Simulation summary

Calculations on GaCr₃TiSe₈ [R3m, #160] (300 K) with DFT-r2SCAN yield a κL along a of 8.5 W/(m·K), a lattice thermal conductivity along the b axis of 8.5 W/(m·K) and a κL along c of 7.6 W/(m·K).
Calculations on FeInF₆ [P3̄1c, #163] (300 K) with r2SCAN+U yield a κ_lat of 4.7 W/(m·K), a lattice contribution to thermal conductivity in the isotopically pure limit of 4.7 W/(m·K), a κ_lat (grain size 100 nm) of 3.5 W/(m·K), a lattice component of thermal diffusivity of 1.8 mm²/s, a volumetric heat capacity at constant volume of 2.65 MJ/(m³ K) and a heat-capacity-weighted relative anharmonic linewidth (% of phonon frequency) of 3.2.
With DFT-r2SCAN, we obtain for SrMn₂As₂ [I4/mmm, #139] (600 K) a κ_lat of 1.5 W/(m·K), a lattice contribution to thermal conductivity in the isotopically pure limit of 1.5 W/(m·K), a κ_lat (grain size 100 nm) of 1.3 W/(m·K), a lattice component of thermal diffusivity of 0.79 mm²/s, a volumetric heat capacity at constant volume of 1.87 MJ/(m³ K) and a heat-capacity-weighted relative anharmonic linewidth (% of phonon frequency) of 4.1.
Calculations on BaLa₂S₄ [I4̄2d, #122] (600 K) with r2SCAN+rVV10 yield a κ_lat of 1.1 W/(m·K), a lattice contribution to thermal conductivity in the isotopically pure limit of 1.1 W/(m·K), a κ_lat (grain size 100 nm) of 0.90 W/(m·K), a lattice component of thermal diffusivity of 0.66 mm²/s, a volumetric heat capacity at constant volume of 1.61 MJ/(m³ K) and a heat-capacity-weighted relative anharmonic linewidth (% of phonon frequency) of 5.0.
Calculations on Cd₂Sn₂Sb₃As [C2, #5] (300 K) with r2SCAN+rVV10 yield a κL along a of 4.4 W/(m·K), a lattice thermal conductivity along the b axis of 4.5 W/(m·K) and a κL along c of 4.3 W/(m·K).
Calculations on YbPO₄ [I4₁/a, #88] (600 K) with DFT-r2SCAN yield a κ_lat of 3.4 W/(m·K), a lattice contribution to thermal conductivity in the isotopically pure limit of 3.4 W/(m·K), a κ_lat (grain size 100 nm) of 2.8 W/(m·K), a lattice component of thermal diffusivity of 1.0 mm²/s, a volumetric heat capacity at constant volume of 3.44 MJ/(m³ K) and a heat-capacity-weighted relative anharmonic linewidth (% of phonon frequency) of 2.6.
Calculations on SrCaIn4O8 [R3m] (at 300 K) with DFT-r2SCAN yield a κ_lat of 5.7 W/(m·K), a lattice contribution to thermal conductivity in the isotopically pure limit of 5.8 W/(m·K), a κ_lat (grain size 100 nm) of 3.3 W/(m·K), a lattice component of thermal diffusivity of 2.5 mm²/s, a volumetric heat capacity at constant volume of 2.31 MJ/(m³ K) and a heat-capacity-weighted relative anharmonic linewidth (% of phonon frequency) of 2.0.
Calculations on La₃FeAlS₇ [P6₃, #173] (300 K) with DFT-r2SCAN yield a κL along a of 0.77 W/(m·K), a lattice thermal conductivity along the b axis of 0.77 W/(m·K) and a κL along c of 1.3 W/(m·K).
With r2SCAN+U, we obtain for CuCoGaO₄ [Imma, #74] (600 K) a κ_lat of 13 W/(m·K), a lattice contribution to thermal conductivity in the isotopically pure limit of 13 W/(m·K), a κ_lat (grain size 100 nm) of 7.1 W/(m·K), a lattice component of thermal diffusivity of 3.4 mm²/s, a volumetric heat capacity at constant volume of 3.76 MJ/(m³ K) and a heat-capacity-weighted relative anharmonic linewidth (% of phonon frequency) of 2.5.
With r2SCAN+rVV10, we obtain for SiSeS [P21/c] (at 600 K) a κ_lat of 1.5 W/(m·K), a lattice contribution to thermal conductivity in the isotopically pure limit of 1.6 W/(m·K), a κ_lat (grain size 100 nm) of 1.3 W/(m·K), a lattice component of thermal diffusivity of 0.98 mm²/s, a volumetric heat capacity at constant volume of 1.58 MJ/(m³ K) and a heat-capacity-weighted relative anharmonic linewidth (% of phonon frequency) of 2.4.
With DFT-r2SCAN, we obtain for Nd₃MnGaS₇ [P6₃, #173] (300 K) a κL along a of 1.5 W/(m·K), a lattice thermal conductivity along the b axis of 1.5 W/(m·K) and a κL along c of 2.5 W/(m·K).
With r2SCAN+rVV10, we obtain for MgSe [R3m, #160] (300 K) a κ_lat of 20 W/(m·K), a lattice contribution to thermal conductivity in the isotopically pure limit of 22 W/(m·K), a κ_lat (grain size 100 nm) of 10 W/(m·K), a lattice component of thermal diffusivity of 14 mm²/s, a volumetric heat capacity at constant volume of 1.46 MJ/(m³ K) and a heat-capacity-weighted relative anharmonic linewidth (% of phonon frequency) of 0.71.
Calculations on SbTeI [C2/m, #12] (300 K) with r2SCAN+rVV10 yield a κ_lat of 1.2 W/(m·K), a lattice contribution to thermal conductivity in the isotopically pure limit of 1.2 W/(m·K), a κ_lat (grain size 100 nm) of 0.98 W/(m·K), a lattice component of thermal diffusivity of 1.0 mm²/s, a volumetric heat capacity at constant volume of 1.14 MJ/(m³ K) and a heat-capacity-weighted relative anharmonic linewidth (% of phonon frequency) of 2.6.
Calculations on LuV₂O₆ [P1̄, #2] (600 K) with r2SCAN+U yield a κ_lat of 2.6 W/(m·K), a lattice contribution to thermal conductivity in the isotopically pure limit of 2.6 W/(m·K), a κ_lat (grain size 100 nm) of 2.2 W/(m·K), a lattice component of thermal diffusivity of 0.80 mm²/s, a volumetric heat capacity at constant volume of 3.24 MJ/(m³ K) and a heat-capacity-weighted relative anharmonic linewidth (% of phonon frequency) of 4.9.
With DFT-r2SCAN, we obtain for Sr₂LaSbO₆ [P2₁/c, #14] (300 K) a κ_lat of 2.3 W/(m·K), a lattice contribution to thermal conductivity in the isotopically pure limit of 2.3 W/(m·K), a κ_lat (grain size 100 nm) of 1.8 W/(m·K), a lattice component of thermal diffusivity of 1.0 mm²/s, a volumetric heat capacity at constant volume of 2.26 MJ/(m³ K) and a heat-capacity-weighted relative anharmonic linewidth (% of phonon frequency) of 3.3.
Calculations on Cu2Ge2AsP3 [C2] (at 300 K) with DFT-r2SCAN (remark: metallic, and in good metals electrons carry most of the heat; the lattice part leaves out scattering by electrons, so may be too high) yield a κ_lat of 15 W/(m·K), a lattice contribution to thermal conductivity in the isotopically pure limit of 16 W/(m·K), a κ_lat (grain size 100 nm) of 6.6 W/(m·K), a lattice component of thermal diffusivity of 7.9 mm²/s, a volumetric heat capacity at constant volume of 1.94 MJ/(m³ K) and a heat-capacity-weighted relative anharmonic linewidth (% of phonon frequency) of 0.93.
With DFT-r2SCAN, we obtain for Mg2Ge3O8 [C2/m] (at 300 K) a κL along a of 14 W/(m·K), a lattice thermal conductivity along the b axis of 19 W/(m·K) and a κL along c of 25 W/(m·K).
With DFT-r2SCAN, we obtain for CaRu₂O₆ [Pnma, #62] (300 K) a κ_lat of 7.3 W/(m·K), a lattice contribution to thermal conductivity in the isotopically pure limit of 7.5 W/(m·K), a κ_lat (grain size 100 nm) of 5.1 W/(m·K), a lattice component of thermal diffusivity of 2.7 mm²/s, a volumetric heat capacity at constant volume of 2.72 MJ/(m³ K) and a heat-capacity-weighted relative anharmonic linewidth (% of phonon frequency) of 1.4.
With r2SCAN+U, we obtain for O3-LiCrO₂ (600 K) a κL along a of 8.2 W/(m·K), a lattice thermal conductivity along the b axis of 8.2 W/(m·K) and a κL along c of 2.7 W/(m·K).
Calculations on Ni₂V₂O₇ [P2₁/c, #14] (300 K) with r2SCAN+U yield a κL along a of 7.7 W/(m·K), a lattice thermal conductivity along the b axis of 8.8 W/(m·K) and a κL along c of 8.4 W/(m·K).
With r2SCAN+U, we obtain for InVO(PO₄) [P1̄, #2] (300 K) a κL along a of 5.5 W/(m·K), a lattice thermal conductivity along the b axis of 6.5 W/(m·K) and a κL along c of 4.7 W/(m·K).
Calculations on MgCoGaO₄ [P4₁22, #91] (300 K) with r2SCAN+U yield a κL along a of 51 W/(m·K), a lattice thermal conductivity along the b axis of 51 W/(m·K) and a κL along c of 56 W/(m·K).
Calculations on ZnGaCrO4 [Imma] (at 300 K) with r2SCAN+U yield a κL along a of 27 W/(m·K), a lattice thermal conductivity along the b axis of 29 W/(m·K) and a κL along c of 29 W/(m·K).
When CuP2 (P21/c) is measured, the thermal conductivity is 4.66 W/(m K) (single crystal, in the basal plane, 300 K, less the electrons' part, steady-state comparative method). With DFT-r2SCAN, we obtain for CuP₂ [P2₁/c, #14] (300 K) a κL along a of 3.1 W/(m·K), a lattice thermal conductivity along the b axis of 2.8 W/(m·K) and a κL along c of 3.0 W/(m·K).